Computed values

ZrSnS4 (I-4m2) by r²SCAN => volume 25.9 Å³/atom
Mg6SSe2Te3 (Cm, monoclinic) by PET-OMAD-S (machine-learned potential) => volume 28.8 Å³/atom
MgCd2ZnTe4 (I-4) by r²SCAN+D3(BJ) => volume 32.5 Å³/atom
ordered MgSn0.5Si0.5N2 (Pc, monoclinic) by PBEsol => volume 12.2 Å³/atom
molybdenum diselenide (Cm, monoclinic) by LDA => volume 19.7 Å³/atom
Cd3ZnTeSe3 (R3m) by Stillinger-Weber (force field) => volume 27.9 Å³/atom
B1 lead(II) telluride by PBE => volume 35.4 Å³/atom; vs observed: volume 33.61 Å³/atom (298 K, diffraction)
RuO2 (P42/mnm) by vdW-DF-C09 => volume 10.4 Å³/atom; vs observed: volume 10.45 Å³/atom (diffraction)